DFT results

When Cd5S4Te (I-4m2) is calculated with DFT (r2SCAN) (remark: doubtful), the directionally averaged hole effective mass (harmonic mean) is 0.577 m₀.

We ran DFT-PBEsol on Sr2VNbO6 (P4/mmm) and found that its DOS near E_F (about ±0.2 eV) is 0.305 states/eV per atom, its DOS spin polarization near E_F is 44.34 % and its largest on-site spin moment is 1.144 μB.

We ran PBE+rVV10L on TiMoAlC (P-3m1) (biaxially strained by +2% in the (0001) plane) and found that its DOS near E_F (about ±0.2 eV) is 0.297 states/eV per atom.

We ran DFT-PBE on TiMoCS (P-6m2) and found that its unit-cell edge length a is 3.213 Å, its unit-cell parameter c is 11.36 Å, its calculated density is 6.144 g/cm^3 and its average distance from each atom to its closest neighbor is 2.246 Å.

When W3MoS7Se (P3m1) ((0001) in-plane biaxial strain of +2%, no out-of-plane cell relaxation) is calculated with PBE+D3(BJ), the elastic strain energy is 12.38 meV/atom and the average in-plane stress (tensile positive) is 5.386 GPa.

We ran DFT (r2SCAN) on MgZn6O7 (C2/m) (remark: doubtful: it includes the strain energy of another functional's geometry) and found that its formation energy per atom is -1.8 eV atom⁻¹.

When tetragonal PbTiO3 (biaxially strained by -1% in the (001) plane) is calculated with DFT-PBE (remark: doubtful), the directionally averaged hole effective mass (harmonic mean) is 0.464 m₀.

We ran MACE-MPA-0+D3(BJ) (machine-learned potential) on t-HfO2 and found that its volume per atom is 11 A^3/atom. Experiment gives HfO2 (P21/c) a volume of 11.53 Å³/atom (diffraction).

We ran DFT-PBE on LaTaO4 (C2/c) and found that its calculated minimum vertical band gap is 4.328 eV.

When Cd8S3Te5 (P3m1) (+1% uniaxial strain parallel to [0001]) is calculated with DFT-PBEsol (remark: doubtful: the gap is so narrow that the bands may be crossed or inverted), the calculated VBM–CBM gap is 0.0 eV.

When Pt3Ta2Se8 (Pbam) (biaxially strained by -2% in the (001) plane) is calculated with DFT-PBE, the calculated minimum vertical band gap is 0.735 eV.

When AgCuO4 (Amm2) (at 7.5 GPa) is calculated with DFT-PBEsol, the calculated VBM–CBM gap is 0.0 eV.

We ran DFT-PBE on Zn4S3Se (P3m1) (biaxially strained by +1% in the (0001) plane) and found that its unit-cell edge length a is 3.939 Å, its unit-cell parameter c is 25.38 Å, its calculated density is 4.252 g/cm^3, its average distance from each atom to its closest neighbor is 2.376 Å, its min. S–1NN distance is 2.355 Å and its d_max from S to its first coordination shell is 2.394 Å.

When Li3Ag3Sn2 (Pmm2) (+1% biaxial strain in the (001) plane) is calculated with DFT-PBEsol, the volume per atom is 18 A^3/atom.

We ran PET-OMAD-S (machine-learned potential) on ScIn2AlN4 (Cmmm) and found that its modulus of rigidity (Hill average) is 108.2 GPa, its aggregate Young's modulus Y (VRH) is 274.7 GPa, its ν_VRH is 0.270, its polycrystalline longitudinal elastic wave velocity v_l is 7.209 km/s, its polycrystalline shear wave velocity is 4.047 km/s and its θ_D from the mean sound velocity is 598.5 K.

When CoCu3AgCd3 (P4mm) is calculated with PET-OMat-S (machine-learned potential) (remark: not the ground state), the formation energy per atom is 0.2 eV atom⁻¹.